Calculated properties

Within PBEsol, MnCd2Al (#225) (remark: doubtful) is found to have an atomic volume of 17.3 Å³/atom. MgAl2O4 (#74) ((010) biaxial strain, ε = +2.4%) was studied in r2SCAN+D4, where its atomic volume equals 9.5 Å³/atom. As measured, unstrained MgAl2O4 (Fd-3m) has a volume of 9.42 Å³/atom (diffraction). W2MoN3 (Amm2) was studied in r2SCAN, where its atomic volume equals 10.2 Å³/atom. Within PBE, ZrSiGe (#22) is found to have an atomic volume of 17.6 Å³/atom. BaCaPd4Sb4 (#139) was studied in PET-OMAD-S (machine-learned potential), where its atomic volume equals 23.4 Å³/atom. Mg2Cd4Se3Te3 (#156) was studied in LDA, where its atomic volume equals 29.4 Å³/atom. Cs2TeI6 (#225) (uniaxially strained by +1% along [111]) was studied in LDA, where its atomic volume equals 40.8 Å³/atom. ordered WSe0.25S1.75 (#8) ((100) biaxial strain, ε = -1%) was studied in PET-OMat-S+D3(BJ) (machine-learned potential), where its atomic volume equals 17.7 Å³/atom. Sn2Si3C4Ge (#160) ((0001) biaxial strain, ε = +0.5%) was studied in PBEsol, where its atomic volume equals 14.5 Å³/atom. Within PET-MAD-S 1.6 (machine-learned potential), Y2HfGeO7 (#8) (at p = 10 GPa) is found to have an atomic volume of 11.6 Å³/atom. Si2CGe (#115) (uniaxially strained by -1% along [100]) was studied in GFN1-xTB (tight binding), where its atomic volume equals 16.2 Å³/atom. Within MACE-MPA-0 (machine-learned potential), Al2GaAs3 (#119) is found to have an atomic volume of 23.5 Å³/atom. Within PET-OMat-S (machine-learned potential), Sc4YN5 (#139) (uniaxially strained by +0.5% along [001]) is found to have an atomic volume of 12.3 Å³/atom. Within SevenNet-l3i5 (machine-learned potential), Na2Ba6BiSbO12 (R-3) is found to have an atomic volume of 17.6 Å³/atom. Within LDA, Co6TiSiGe5 (P6mm) (at 15 GPa) is found to have an atomic volume of 11.2 Å³/atom. Within LDA, Au2AgSn (#187) ((0001) biaxial strain, ε = -1%) is found to have an atomic volume of 20.5 Å³/atom.